In experiments on unstrained Mg2NF (I41/amd), the volume is 11.00 Å³/atom (diffraction).
Task: estimate the DFT-PBEsol result for L-Mg2NF (-2% equibiaxial strain in (110)).
Answer: V/N 10.6 Å^3/atom

Q: What does hybrid DFT (HSE06) give for Mo2NbHfN4 (P3m1, trigonal) (remark: doubtful: it includes the strain energy of another functional's geometry)?
A: The formation energy per atom is -0.73 eV atom⁻¹.